DFT results

HgLi₄Na₂Pb (P4/mmm, No. 123) / r2SCAN (remark: doubtful: the cell and its end members may not have kept one structure) / excess enthalpy over a mechanical mixture of Fm-3m Li₂NaPb and Fm-3m Li₂NaHg: -4.518 meV atom⁻¹
Ni, (0001) film, about 10 Å thick / r2SCAN / average DOS within approximately ±0.2 eV of the Fermi level: 1.478 states/eV per atom / spin polarisation in the vicinity of the Fermi level: -80.49 % / highest spin moment of any atom: 0.812 Bohr magnetons
AgReO4 (I41/a), (001) surface, 8.5 Å film / r2SCAN / conduction band minimum below the vacuum level: 5.17 eV
InSn (C2/m, No. 12), (010) surface, d_slab = 5.1 Å / PBE / workfunction: 4.04 eV
GeNiRuSi (Pmn2₁, No. 31), (010) surface, d_slab = 5.5 Å / r2SCAN / average nearest-neighbor distance: 2.361 Å / separation of the film's two opposite outermost atomic planes: 4.678 Å / min. internuclear distance: 2.350 Å
Zn2SSe (P3m1), neutral Se vacancy, under -3% of biaxial strain in the (0001) plane, 36-atom cell / PBE / average displacement of first-nearest-neighbor atoms away from the defect site: -0.262 Å / maximum host-atom displacement Δr_max: 0.600 Å
C₂LiMo (R-3m, No. 166), (11-20) surface, d_slab = 6.1 Å / LDA / average DOS within approximately ±0.2 eV of the Fermi level: 0.251 states/eV per atom
TiRe, (010) film, about 9 Å thick ({110} on the underlying cubic axes), with Al for the outermost Ti / RPBE / workfunction: 4.31 eV
BiAsO4 (I41/a), (001) surface, 5.8 Å film / PBE+D3 / calculated smallest direct gap: 2.808 eV
AsB (P6₃/mmc, No. 194), two-dimensional (2D) nanosheet, 2 monolayers / LDA (VWN) / calculated VBM–CBM gap: 0.30 eV [experiment: bulk AsB (cubic (zinc blende), F-43m): band gap = 1.82 eV (single crystal, 300 K, UV-visible absorption)]
S₂Ti (P-3m1, No. 164), two-dimensional (2D) nanosheet, 1 monolayer / LDA (remark: doubtful) / average DOS within approximately ±0.2 eV of the Fermi level: 0.174 states/eV per atom
Ag (Fm-3m) / PBE (remark: doubtful) / average DOS within approximately ±0.4 eV of the Fermi level: 0.301 states/eV per atom
Al5P2As3 (R3m) / LAK / calculated largest Eg near the Fermi energy: 2.084 eV / calculated electronic gap between occupied and empty levels: 2.084 eV
Li2PtF6 (P42/mnm), (001) surface, 18.3 Å film / HSE06@PBE / ionization potential (IP): 8.53 eV
delta-CsI₃Pb, (010) surface, d_slab = 7.1 Å / revPBE (remark: doubtful: it includes the strain energy of another functional's geometry) / E_surf: 0.09 J/m²
Al₂O₃ (R3m, No. 160), (11-20) surface, d_slab = 9.1 Å / HSE06@PBE / calculated VBM–CBM gap: 5.16 eV [experiment: bulk Al2O3 (sapphire, R-3c): band gap = 9.0 eV (300 K)]
ordered GaTe₀.₅Se₀.₅ (R3m, No. 160) / LDA / formation energy from the elements: -0.42 eV per atom
ZrOsP (P31m), S substituting for P (next to 6 Os and 3 Zr), 1 in 9 / PBEsol / substitutional energy: 1.09 eV
TiTaSi4 (F222), Zr substituting for Ti, 1 in 6 / r2SCAN / substitutional energy: 0.21 eV
As₃Ga₇Sb₄ (P1, No. 1), neutral Fᵢ center, 28 atoms per supercell / r2SCAN / calculated largest Eg near the Fermi energy: 0.285 eV / calculated electronic gap between occupied and empty levels: 0.000 eV
Te (P3₁21, No. 152), Cl_Te center, site fraction 1/27 / SevenNet-l3i5 (machine-learned potential) / substitutional energy: -0.58 eV
WMoS2Se2 (Pm), P substituting for S (site 2 of 4), 1 in 8 / GFN1-xTB (tight binding) (remark: doubtful: it relaxed to a cell whose proportions differ from the given one's by over 8%) / calculated largest Eg near the Fermi energy: 0.540 eV / calculated electronic gap between occupied and empty levels: 0.000 eV [experiment: WMoS2Se2 (alloy, P63/mmc): optical gap = 1.74 eV (nanostructure, UV-Vis absorbance)]
HgTe (I-4m2, No. 119), (100) surface, d_slab = 11.8 Å / PET-OMat-S (machine-learned potential) / E_surf: 0.10 J/m²
Si3C (R3m) / Tersoff (force field) / V/N: 14.5 Å^3/atom
rock-salt PbSe / PBEsol / formation energy from the elements: -0.54 eV per atom [experiment: formation enthalpy = -102.9 kJ/mol (298 K)]
WZ AsGa, (11-20) surface, d_slab = 10.0 Å / PBE+D3 / ionization potential (IP): 4.94 eV [experiment: AsGa (F-43m): ionisation energy = 5.5 eV (photoemission threshold)]
Mg₄S₃Te₃Zn₂ (Cm, No. 8) / r2SCAN / hole effective mass (harmonic mean over directions): 0.445 m₀ / maximum zone-centre phonon frequency ω_max of the modelled cell: 350.7 cm^-1 / excess enthalpy over a mechanical mixture of P3m1 Mg₂STe and P3m1 Zn₂STe: 8.171 meV atom⁻¹
Cr₂CuSe₄ (I4₁/amd, No. 141), Al_Cu center, site fraction 1/4 / PET-OMat-S (machine-learned potential) / substitutional energy: -1.42 eV
S₈SnTi₂Zr (Pm, No. 6), two-dimensional (2D) nanosheet, 2 monolayers / PBE+D3(BJ) / energy of cleavage: 0.43 J/m²
AlPbZr₄ (P-6m2, No. 187), Sc_Zr center (next to 2 Al, 3 Pb and 6 Zr), site fraction 1/24 / PBEsol / length of lattice vector a: 4.981 Å / c: 5.900 Å / mean distance between the dopant and its 11 nearest neighbours: 3.094 Å / volume change per atom: 0.013 %
Al₄Co (R-3m, No. 166), (10-11) surface, d_slab = 7.3 Å / PBE / average DOS within approximately ±0.2 eV of the Fermi level: 0.618 states/eV per atom / spin polarisation in the vicinity of the Fermi level: -8.74 % / highest spin moment of any atom: 0.749 Bohr magnetons
AlAs₃Ga₂ (Imm2, No. 44), Te_As center (next to 1 Al and 3 Ga), biaxial ε∥ = +0.75% on (001), doping level 1/15 / LDA (remark: doubtful: it includes the strain energy of another functional's geometry) / substitutional energy: 0.93 eV